Calculations on AlAgCa₂Te₄ (space group #121) with DFT-PBEsol yield a volume of 36 Å³ per atom.
With SevenNet-0 (machine-learned potential), we obtain for InZr₄C₂S (space group #187) an elastic constant C44 of 48.23 GPa, a Poisson's ratio (Hill average) of 0.331, a longitudinal speed of sound in a polycrystal of 5.470 km/s, a transverse speed of sound in a polycrystal of 2.752 km/s and an elastic Debye temperature of 356.4 K.
Calculations on BaB₂GeO₆ (space group #148) (+1.5% uniaxial deformation along [0001]) with r²SCAN+D3(BJ) yield a volume of 12 Å³ per atom.
With DFT-PBEsol, we obtain for AlPdAgZr (space group #119) (at the lattice parameters of ZrRhPdAl) a resistivity at 300 K of 37 μΩ cm.
With DFT-PBEsol, we obtain for Zn₃BeTe₄ (space group #215) a lowest optical phonon at the zone centre (negative if imaginary) of 59.21 cm⁻¹, a mean electronic relative permittivity of 8.605, a long-wavelength refractive index (mean over directions) of 2.933 and a birefringence (extraordinary less ordinary index) of 0.000.
With GAM, we obtain for SrBa (space group #187) a formation energy of 0.0 eV per atom.
With DFT (r2SCAN), we obtain for SrLa2Ga3 (space group P4/mmm) a calculated band gap of 0.0 eV.
Calculations on NaPbCl3 (space group Pm) with mBJ yield a calculated band gap of 4.9 eV.
Calculations on Ga₂Cu₂Se₃S (space group #5) with r²SCAN+D3(BJ)-ATM yield a volume of 21 Å³ per atom.
With hybrid DFT (HSE06), we obtain for Ga₂AlPAs₂ (space group #119) (remark: doubtful: it includes the strain energy of another functional's geometry) a formation energy of -0.5 eV per atom.
With DFT (r2SCAN), we obtain for Sb3Se2 (space group R-3m) (-3.6% biaxial strain in the (0001) plane, other dimensions held) a calculated band gap of 0.0 eV.
Calculations on BiLi₂NaI₆ (space group #146) with AM05 yield a hole mass (harmonic mean over directions) of 1.405 m_e.
With DFT-PBEsol, we obtain for chalcopyrite ZnSnAs2 (space group I-42d) a volume of 25 Å³ per atom. In the lab, ZnSnAs2 (I-42d) shows a volume of 25.04 Å³/atom (diffraction).
Calculations on B2 AuY with DFT (LDA) yield a volume of 22 Å³ per atom. In the lab, it shows a volume of 22.54 Å³/atom (diffraction).
Calculations on Cr₂MoNbC₂ (space group #99) with vdW-DF3-opt1 yield a calculated band gap of 0.0 eV.
With DFT-PBEsol, we obtain for Al2B (space group P-3m1) a resistivity at 300 K of 5 μΩ cm.
With CAM-B3LYP+SOC, we obtain for Hg₂Cd₃Se₅ (space group #160) ((101̄0) plane strained biaxially by +1%) a calculated smallest direct gap of 2.708 eV.
With DFT (r2SCAN), we obtain for Zn₂NiPd₃ (space group #123) a volume of 14 Å³ per atom.
With DFT-PBEsol, we obtain for SnPt₂Ir (space group #123) a density of states within about 0.2 eV of the Fermi level of 0.547 states/eV per atom, a mean Fermi velocity of 3.402 10⁵ m/s, a shear modulus (Hill average) of 101.0 GPa, a Young's modulus (Hill average) of 267.0 GPa, an elastic constant C11 of 362.3 GPa and an elastic constant C12 of 204.2 GPa.
With hybrid DFT (HSE06), we obtain for AuAg₂Li₃F₆ (space group #12) a calculated band gap of 3.3 eV.
With B3PW91, we obtain for Hf₂GeSiO₈ (space group #12) a calculated smallest direct gap of 3.570 eV.
Calculations on B₅Bi₂As₂Sb (space group #160) (+2% biaxial strain parallel to (0001), zero out-of-plane strain) with DFT-PBEsol yield a lowest optical phonon at the zone centre (negative if imaginary) of 49.57 cm⁻¹.
With hybrid DFT (HSE06), we obtain for CuAu-type copper indium sulfide (+1% biaxial strain parallel to (001), zero out-of-plane strain) (remark: without LO-TO splitting) a highest zone-center phonon frequency of 299 cm⁻¹. Experiment gives unstrained CuInS2 (I-42d) a highest zone-centre phonon of 328 cm⁻¹ (infrared spectroscopy).
Calculations on Zn₄CuIr₂ (space group #65) with DFT-PBEsol yield a volume of 14 Å³ per atom.